Computed values

GGA-PBEsol gives ordered Ta0.2Nb0.8N in Amm2 (+0.8% isotropic strain within the (010) plane) an a of 2.882 Å, a unit cell dimension b of 2.919 Å, a cell parameter along the c axis of 25.59 Å, a mass per unit volume of 9.604 g/cm3, a mean distance to the closest neighbouring atom of 2.220 Å and a shortest center-to-vertex distance in the Ta coordination polyhedron of 2.214 Å.

LDA predicts that ZrP2 (zirconium diphosphide) in P6/mmm has a mean atomic volume of 15.6 Å^3/atom. Experiment gives ZrP2 (Pnma) a volume of 16.69 Å³/atom (diffraction).

MACE-MPA-0 (machine-learned potential) predicts that Hf1 Nb1 O6 Pb2 in P4mm has a C44 of 27.49 GPa.

revPBE predicts that O6 Pb1 Sr1 Ti2 in P4/mmm (under an applied pressure of 10 GPa) has a reciprocal of the direction-averaged inverse hole effective mass of 0.500 m_e.

GGA-PBEsol predicts that Nb3 W2 in Fmmm has a density of states within about 0.2 eV of the Fermi energy of 0.782 states/eV per atom, a GH of 79.38 GPa, a VRH Young's modulus of 213.5 GPa, a ν_VRH of 0.345, a longitudinal sound velocity vl (polycrystalline) of 5.104 km/s and a speed of sound (shear waves, polycrystal) of 2.482 km/s.

r²SCAN gives Al6 Co1 Cu2 in P-3m1 (remark: doubtful: it includes the strain energy of another functional's geometry) a formation energy from the elements of -0.22 eV per atom.

GGA-PBEsol gives BaCd4La in F-43m (+0.75% uniaxial strain along [001]) a density of states within about 0.2 eV of the Fermi energy of 0.687 states/eV per atom, a strain energy Es of 0.193 meV atom⁻¹ and a uniaxial stress (tension positive) of 0.452 GPa.

GGA-PBEsol gives half-Heusler lithium zinc nitride a GH of 93.04 GPa, a VRH Young's modulus of 224.1 GPa, a C11 of 291.6 GPa, a C12 of 43.73 GPa and a C44 of 76.69 GPa.

PBE+D3(BJ) predicts that Hf1 S7 Se1 Sn3 in Pm has a formation energy from the elements of -0.75 eV per atom.

PET-MAD-S 1.6 (machine-learned potential) predicts that Si2GeSn in P-4m2 (+1% biaxial strain in the (110) plane, other dimensions held) has a lowest q = 0 optical phonon frequency ν_opt (minus sign if imaginary) of 89.71 cm⁻¹.

GGA-PBEsol gives Nb1 P2 Ru1 in P3m1 (under an applied pressure of 6 GPa) a density of states within about 0.2 eV of the Fermi energy of 0.832 states/eV per atom and a mean Fermi speed of 3.555 10⁵ m/s.

GGA-PBE predicts that Mg2GeO4 in P-3m1 (+1% biaxial strain in the (0001) plane) (remark: without LO-TO splitting) has a highest Γ-point phonon frequency of 745 cm⁻¹. Measurements on unstrained Mg2GeO4 (Fd-3m) find a highest zone-centre phonon of 777 cm⁻¹ (powder, Raman).

r²SCAN predicts that Br1 Cl5 Na6 in Cmmm has a calculated Eg of 5.59 eV.

GGA-PBEsol gives Co1 Fe1 Ni1 Pt1 in Pmmm (+2% isotropic strain within the (001) plane) a mean atomic volume of 12.2 Å^3/atom.

GGA-PBEsol predicts that Al1 As2 Fe1 Se6 in R3m has a net spin moment of 0.29 Bohr magnetons per atom.

GGA-PBE predicts that Ga3AlP2Sb2 in Amm2 has a B0 of 58 GPa.